formula  symmetry  system  method  remark  result  expt.
Hf3Si2  P4/mbm  -  r2SCAN-L  -  formation enthalpy -0.74 eV per atom  -
B2 iron monoaluminide  -  -  r2SCANh  -  formation enthalpy -0.18 eV per atom  formation enthalpy = -50 kJ/mol (B2)
pyrite-type silicon diphosphide  -  -  BEEF-vdW  -  formation enthalpy -0.10 eV per atom  -
B2O10Pb4S  P2_1/c, #14  r2SCAN-optimized structure  CAM-B3LYP  -  calculated smallest direct gap 7.32 eV  band gap = 4.03 eV (monoclinic)
InCl3  C2/m  -  PBEsol  -  unit-cell edge length a 6.453 Å; unit-cell parameter b 11.171 Å; length of lattice vector c 6.690 Å; β 107.72 °  a = 6.415, b = 11.09, c = 6.292 Å (229.99 K, X-ray diffraction, on the paper's own axes)
cubic perovskite strontium metagermanate  -  -  revTPSS  -  average volume per atom 11.2 A^3/atom  SrGeO3 (C2/c): volume = 15.91 Å³/atom (293 K, diffraction)
bcc barium metal  -  -  r2SCANh  -  average volume per atom 66.6 A^3/atom  volume = 63.44 Å³/atom (300 K, diffraction)
rock-salt calcium monoselenide  -  -  PBEsol  -  unit-cell edge length a 5.866 Å  a = 5.91 Å (rocksalt)
1T-titanium(IV) selenide  -  -  HSE06  without LO-TO splitting  highest phonon wavenumber at q = 0 (without LO–TO splitting) 323 1/cm  -
Ce6Si4S17  P-1  -  revPBE  -  calculated smallest direct gap 0.22 eV  band gap = 2.56 eV (triclinic)
post-perovskite CaO3Pt  -  -  AM05  -  elastic stiffness constant C33 318 GPa; elastic stiffness constant C44 64.1 GPa; elastic stiffness constant C66 81.6 GPa  -
orthorhombic silicon(IV) selenide  Ibam, #72  at the r2SCAN+rVV10 geometry  B3LYP  it relaxed far from the starting structure  calculated smallest direct gap 3.20 eV  -
Be3Al2Si6O18 beryl  -  -  PBE  -  bulk elastic modulus 169 GPa  bulk modulus = 176 GPa (beryl, single crystal, 298 K, adiabatic)
BGSe  Pc, #7  -  PBEsol  -  unit-cell edge length a 7.612 Å; unit-cell parameter b 6.513 Å; length of lattice vector c 14.660 Å; β 121.07 °  a = 7.625, b = 6.511, c = 14.702 Å (X-ray diffraction, on the paper's own axes)
antifluorite dipotassium sulfide  -  -  r2SCAN+D3  -  unit-cell edge length a 7.344 Å  a = 7.39 Å (fluorite, X-ray diffraction)
AsSeI  P21/c  -  vdW-DF2  -  average volume per atom 36.2 A^3/atom  volume = 30.09 Å³/atom (diffraction)
gallium trifluoride  R-3c, #167  r2SCAN-optimized structure  G0W0@r2SCAN  -  calculated Eg 10.19 eV  band gap = 9.8 eV
rock-salt lanthanum monoantimonide  Fm-3m, #225  -  RPBE  -  formation enthalpy -1.28 eV per atom  formation enthalpy = -70.8 kcal/mol, or -1.54 eV/atom (NaCl type)
AlB2-type terbium diboride  -  -  LAK  -  average volume per atom 12.5 A^3/atom  volume = 12.20 Å³/atom (diffraction)
gamma-cuprous bromide  -  -  rev-vdW-DF2  -  average volume per atom 22.9 A^3/atom  volume = 23.03 Å³/atom (diffraction)
cubic Y2O3  Ia-3  -  vdW-DF-cx  -  elastic stiffness constant C33 218 GPa; elastic stiffness constant C44 78.3 GPa; elastic stiffness constant C66 78.3 GPa  C44 = 67 GPa (cubic, single crystal, 298 K)
DyFeO3  Pnma  -  PBE+U  -  ε(0) 28.9  static permittivity = 24.2 (along b, 2 K, LCR meter at 27 kHz)
B20Eu9MgO41S2  P6_3/m, #176  -  r2SCAN  -  cohesive energy 6.53 eV per atom  -
nickelphosphide (trinickel phosphide)  -  -  BEEF-vdW  -  spin magnetic moment μS on the nickel atom 0.00 μ_B  -